First-principles data

Mo10Ag6O33 [P-1] by PBE (remark: it relaxed far from the starting structure) => atomic volume 15 Å³/atom [expt.: volume 13.71 Å³/atom (diffraction)]
V4GaS8 [F-43m] by LAK => V spin moment 1.20 Bohr magnetons [expt.: V4GaS8 (rhombohedral lacunar spinel, R3m): ordered moment 0.22 μB (for V, 1.5 K, powder neutron diffraction)]
YNi2B2C [I4/mmm] by BEEF-vdW => ΔHf -0.5 eV per atom
WOCl4 [I4] by PET-OMat, harmonic, on a structure that the potential relaxed and DFT didn't (remark: without LO-TO splitting) => highest optical phonon frequency at Γ 558 cm^-1
CaTi2O4-type Cr2MgO4 by revPBE+D3 => ΔHf -2.1 eV per atom [expt.: Cr2MgO4 (Fd-3m): formation enthalpy -418.54 kcal/mol (298 K)]
Ba4NaSb3O12 [Im-3m] by PBE+D3 => calculated VBM–CBM gap 1.8 eV
YGG (Ga5Y3O12) by r2SCAN+D3 => C33 294 GPa, C44 94.6 GPa, C66 94.6 GPa [expt.: C44 95.5 GPa (garnet, single crystal, 300 K)]
Mn4Be3Si3O12S [P-43n] by PBE0 => atomic volume 12 Å³/atom [expt.: volume 12.14 Å³/atom (diffraction)]
Cu3SbSe4 [I-42m] by r2SCAN+D4 => atomic volume 22 Å³/atom [expt.: volume 22.59 Å³/atom (diffraction)]
Al3SrLiN4 [P-1] by rVV10 => atomic volume 12 Å³/atom
beta-NaFeO2-type ZnGeN2, using the r²SCAN-relaxed structure by G₀W₀@HSE06 => calculated smallest valence-to-conduction band separation at the same k-point 3.78 eV [expt.: band gap 3.2 eV (powder, diffuse reflectance at room temperature)]
spinel Fe2MnO4 by r2SCAN => atomic volume 11 Å³/atom [expt.: volume 10.96 Å³/atom (diffraction)]
NaCl-type BaTe by revPBE => ΔHf -1.8 eV per atom [expt.: formation enthalpy -266 kJ/mol (NaCl type (B1), 298 K)]
PbCl2-type ThS2 by HSE06 => calculated VBM–CBM gap 1.8 eV
LuPd3 [Pm-3m] by r2SCANh => unit-cell edge length a 4.046 Å [expt.: a = 4.029 Å (diffraction)]
Li2MoO6Te [P21/c], using the r²SCAN-relaxed structure by DD-RSH-CAM with spin-orbit coupling => calculated VBM–CBM gap 5.4 eV
chalcopyrite GaLiTe2 [I-42d] by HSE06+D3 => calculated smallest valence-to-conduction band separation at the same k-point 2.83 eV [expt.: band gap 2.31 eV (chalcopyrite)]
alpha-NaFeO2-type BiKSe2, at the r2SCAN+rVV10 geometry by G₀W₀@r2SCAN => calculated smallest valence-to-conduction band separation at the same k-point 2.33 eV [expt.: BiKSe2 (alloy, Fm-3m): band gap 0.84 eV (diffuse reflectance)]
CaI2 [P-3m1] by MACE-MPA-0 (a learned potential that was trained on PBE), at its own relaxed structure and not DFT's => ΔHf -1.6 eV per atom [expt.: formation enthalpy -533.5 kJ/mol (single crystal, 298 K)]
B1 CsF by MS2 => atomic volume 27 Å³/atom [expt.: volume 27.11 Å³/atom (diffraction)]
C15 Fe2Zr [Fd-3m] by optB86b-vdW => unit-cell edge length a 6.970 Å [expt.: a = 7.04 Å (MgCu2 type (C15))]
PbFeO4B [Pnma] by r2SCAN+D4 => unit-cell edge length a 6.912 Å, lattice parameter b 5.961 Å, unit cell dimension c 8.447 Å [expt.: a = 6.984, b = 5.974, c = 8.345 Å (diffraction, on the paper's own axes)]
PtYSb [F-43m] by r2SCAN => ΔHf -1.4 eV per atom
B1 NaF by SCAN => compression modulus 60 GPa [expt.: bulk modulus 46.5 GPa (NaCl structure, 298 K, adiabatic)]